At the DFT (r2SCAN) level, Ag1 Al2 Cu1 O4 in P-6m2, #187 shows a m*_DOS,e of 0.98 mₑ, a DOS effective mass m_d* for holes of 12.67 mₑ, a minimum interband spacing to the next-higher band over near-edge electron states of 1.83 eV, a m*_e along the lightest axis of 0.47 mₑ, a heaviest principal electron mass of 1.53 mₑ and an absolute CBM offset between spin channels of 0.00 eV.
At the DFT (r2SCAN) level, Ni5Pt7 in C2/m shows a V/N of 13.6 Å3/atom.
At the the study of doping limits (r²SCAN, against HSE06's band edges) level, Cu2 Sn1 Te4 Tl2 in Fmm2, #42 shows an E_CBM − E_pin for n-type doping of 0.22 eV, a p-type doping limit above the VBM of 0.37 eV and a lesser of the p-type doping limit above E_V and the n-type doping limit below E_C of 0.22 eV.
According to PBE0, CaZnSiO4·H2O in Cc, #9 has a V/N of 10.8 Å3/atom. Measurements on CaZnSiO4·H2O (Cc) find a volume of 10.56 Å³/atom (diffraction).
According to DFT (r2SCAN), a (01-15) slab of Al1 Fe1 O3 in R-3, #148 has an E_surf of 1.65 J/m2.
According to DFT (r2SCAN), Bi6 Mo1 O12 in R-3, #148 has an ε_∞ of 6.58, a lowest optical phonon frequency at Γ of 57 1/cm and a maximum zone-center phonon frequency with LO-TO splitting of 771 1/cm.
At the DFT (PBEsol) level, B4 Ta1 W3 in Pmm2, #25 shows a bulk modulus B of 345 GPa. In the lab, Ta0.25W0.75B (alloy, Cmcm) shows a bulk modulus of 340 GPa (radial X-ray diffraction in a diamond-anvil cell).
According to r²SCAN+D4, B1 Se1 Ta1 in R-3m, #166 has a modulus of elasticity in shear of 48 GPa and a Young's modulus of 119 GPa.
At the DFT (PBEsol) level, half-Heusler MgCuBi in F-43m shows a density ρ of 7.75 g/cm³, a decomposition energy ΔE_d (compound minus competing phases) of 0 meV per atom and a DOS at the Fermi level of 0.18 per eV per atom.
At the hybrid DFT (HSE06) level, Ba1 Sn1 Te4 Tl2 in I-42m, #121 shows a calculated E_g of 0.84 eV.
According to DFT (r2SCAN), Ir1 Na1 O4 Y1 in Amm2, #38 has a bulk modulus B of 132 GPa.
At the DFT (r2SCAN) level, Sc3O in P6322 shows a modulus of elasticity in shear of 53 GPa and a Young's modulus of 133 GPa.
At the DFT (r2SCAN) level, a dilute Y solute in Zr3N in R-3c shows an enthalpy of solution of Y of 0.69 eV, a dissolution energy of yttrium at saturation of 0.69 eV and a V(cell with one Y solute) − V(pristine cell) of 5.3 Å^3.
At the DFT (r2SCAN) level, a (112) slab of La16 Rh1 Si11 in P-4, #81 shows an E_surf of 0.96 J/m2.
At the DFT (r2SCAN) level, the (0001) surface of TaRhGa in P63/mmc shows an E_vac − E_F of 4.00 eV.
At the hybrid DFT (HSE06) level, Aurivillius-phase calcium bismuth tantalate in Cmc2_1, #36 shows a calculated lowest direct bandgap of 4.27 eV.
At the DFT (r2SCAN) level, Ba3 Fe2 O6 in P2_1/c, #14 shows a density ρ of 4.98 g/cm³, a decomposition energy ΔE_d (compound minus competing phases) of 37 meV per atom and an atomisation energy per atom of 5.35 eV per atom.
According to hybrid DFT (HSE06), Al1 In2 P3 in Imm2, #44 has a calculated lowest direct bandgap of 2.19 eV and a bandgap calculated with spin–orbit coupling (SOC) of 2.18 eV.
According to DFT (r2SCAN), Ag2 Te3 Zr1 in C2/m, #12 (remark: another defect is cheaper) has a minimum swap energy ΔE_swap over pairs of unlike atoms of 1.39 eV.
According to DFT (r2SCAN), the (10-12) surface of LaMgAl4 in P6/mmm has an E_vac − E_F of 3.84 eV.
According to DFT (r2SCAN), Ni1 S16 Se16 Y15 in P1, #1 has a formation energy from the elements of -1.82 eV per atom.
According to DFT (r2SCAN), Ti3ZnB4 in Pmmm has a V/N of 10.1 Å3/atom.
At the DFT (r2SCAN) level, Al8 Mn4 Sc1 in I4/mmm, #139 shows an RMS Fermi velocity v_F,rms of 3.77 10⁵ m/s.
At the DFT (r2SCAN) level, a (012) slab of Ge1 Rh1 Ta1 in Pnma, #62 shows an E_surf of 2.18 J/m2.